Computed values

According to DFT-r2SCAN, Hf₂NbO₆ (space group P3̄m1) (-1.5% biaxial strain in the (0001) plane) has a V/N of 10.4 Å^3/atom.

According to PET-MAD-S 1.6 (machine-learned potential), monoclinic ZrO₂ (-1.5% biaxial strain in the (001) plane) has a V/N of 11.6 Å^3/atom. In experiments on unstrained ZrO2 (P21/c), the volume is 11.74 Å³/atom (diffraction).

According to DFT-PBEsol, beta-quartz GeO₂ (remark: doubtful) has a V/N of 16.4 Å^3/atom. Measurements on GeO2 (P42/mnm) find a volume of 9.26 Å³/atom (diffraction).

At the DFT-PBE level, SiSbAsO7 (space group P63) (+0.8% biaxial strain in the (11-20) plane) shows a V/N of 14.5 Å^3/atom.

At the GFN1-xTB (tight binding) level, W₂MoNbSe₈ (space group P3m1) (at 4 GPa) shows a V/N of 17.6 Å^3/atom.

At the DFT-PBEsol level, Ti₂RuFeO₆ (space group R3) (at 3 GPa) shows a V/N of 9.5 Å^3/atom.

At the DFT-PBE level, SrCaO₂ (space group P4/mmm) shows a V/N of 15.9 Å^3/atom.

According to DFT (LDA), CaZrO2I2 (space group P4mm) (at 2 GPa) has a V/N of 20.2 Å^3/atom.

At the DFT-PBEsol level, BAlN2 (space group P-4m2) (-1.5% biaxial strain in the (001) plane) shows a V/N of 7.9 Å^3/atom.

At the DFT-PBEsol level, InScO3 (space group P63/mmc) (at 3 GPa) shows a V/N of 12.6 Å^3/atom.

According to PBE+U, Cr5Fe3O14 (space group P31m) has a V/N of 15.5 Å^3/atom.

According to DFT-PBE, alabandite (MnS) (remark: not the ground state) has a V/N of 16.6 Å^3/atom. In the lab, it shows a volume of 17.82 Å³/atom (diffraction).

At the PET-MAD-S 1.6 (machine-learned potential) level, HfZr₂TiO₈ (space group Pm) (-2.4% biaxial strain in the (001) plane) shows a V/N of 11.0 Å^3/atom.

According to DFT-PBEsol, BAlNSb (space group R3m) (at 4 GPa) has a V/N of 13.1 Å^3/atom.

At the PET-OMat-S (machine-learned potential) level, IrCo₃ (space group P6̄m2) shows a V/N of 12.1 Å^3/atom.

At the PET-OMat-S (machine-learned potential) level, Cs₂AgCrCl₆ (space group P3̄m1) (+1% uniaxial strain along [11-20]) shows a V/N of 31.5 Å^3/atom.